crystal  symmetry  experiment  theory  bulk modulus [GPa]
intermetallic Sc3FeRu4  P4/mmm  -  r2SCAN meta-GGA  164
V3GaC2 (vanadium gallium carbide)  P63/mmc  -  r2SCAN meta-GGA  215
Co2HfGe  Pnma  -  r2SCAN meta-GGA  159
ilmenite-type NiMnO3  -  -  r²SCAN+U  206
intermetallic TmFePt6  P4/mmm  -  r2SCAN meta-GGA  220
copper metaborate CuB2O4  -  -  r²SCAN+U  190
As2Te3  P63cm  As2Te3 (C2/m): bulk modulus 24 GPa (powder, high-pressure X-ray diffraction)  r²SCAN+rVV10  15
SrTh2H6 (strontium thorium hydride)  P-3m1  -  r2SCAN meta-GGA  72
MnFe3F12 (manganese iron fluoride)  C2/c  -  r²SCAN+U  28
MoCr3C2  P-3m1  -  r2SCAN meta-GGA  158
Li2NbO3 (lithium niobium oxide)  Immm  -  r2SCAN meta-GGA  149
CaCo3Fe8O16 (calcium cobalt iron oxide)  R3m  -  r²SCAN+U  175
Nb2Mn3Te (niobium manganese telluride)  C2  -  r2SCAN meta-GGA  126
MgScNb3VN6  P6322  -  GGA-PBEsol  279
intermetallic TiCu2Au  Pmmn  -  r2SCAN meta-GGA  162
AgTlGe2As4  I-4  -  r²SCAN+rVV10  63
ReIr  Pmma  -  r2SCAN meta-GGA  402
Ni6Ga3SiAs2  Pmn21  -  r2SCAN meta-GGA  149
TiTcO4 (titanium technetium oxide)  P21/c  -  r2SCAN meta-GGA  236
bismuth(III) selenide  P21/m  Bi2Se3 (R-3m): bulk modulus 32.9 GPa (powder, equation-of-state fit)  r²SCAN+rVV10  27
BeAlON  P63mc  -  r2SCAN meta-GGA  243
CuNiF7 (copper nickel fluoride)  P-1  -  r2SCAN meta-GGA  21
Ca3AlAs3  P63/m  -  r2SCAN meta-GGA  42
W2Co3Si Laves phase  -  -  r2SCAN meta-GGA  315